First-principles data

Within GGA-PBEsol, Ag3CuNi2Sn2 [P-4m2, no. 115] (ε_biax = +0.8% in the (001) plane) is found to have a lattice strain Δd/d0 of the (001) planes of -1.362 %.

GaScBN3 [P3m1, no. 156] was studied in PET-OMAD-S (machine-learned potential), where its formation enthalpy equals -0.76 eV/atom.

La2FeScO6 [R-3, no. 148] (under uniaxial strain of -1.5% in the [0001] direction) was studied in GGA-PBE (remark: doubtful: the run may have ended in a false, metastable or unconverged electronic or spin state), where its total magnetic moment per atom equals 0.10 Bohr magnetons per atom.

ordered CsBr0.5I0.5 [P4/mmm, no. 123] was studied in GGA-PBEsol, where its bulk modulus equals 11 GPa.

Experimentally, unstrained KNbO3 (R3m) has a highest zone-centre phonon of 600 cm⁻¹ (A1(TO) frequency). Within PET-OMAD-S (machine-learned potential), rhombohedral KNbO3 [R3m] (-0.8% uniaxial strain along [11-20]) (remark: without LO-TO splitting) is found to have a highest Γ-point phonon frequency of 564 cm⁻¹.

In2GeHfO7 [Cm, no. 8] was studied in GGA-PBE, where its me* equals 0.36 mₑ.

Within r2SCAN+rVV10, ordered Sc0.5Al0.5N [R-3m, no. 166] is found to have a mh* (harmonic average over directions) of 0.488 mₑ.

Measurements on unstrained GaAs (F-43m) find a highest zone-centre phonon of 269 cm⁻¹ (far-infrared ellipsometry). zinc blende GaAs (ε_biax = +3% in the (001) plane) was studied in r²SCAN (remark: without LO-TO splitting), where its highest Γ-point phonon frequency equals 254 cm⁻¹.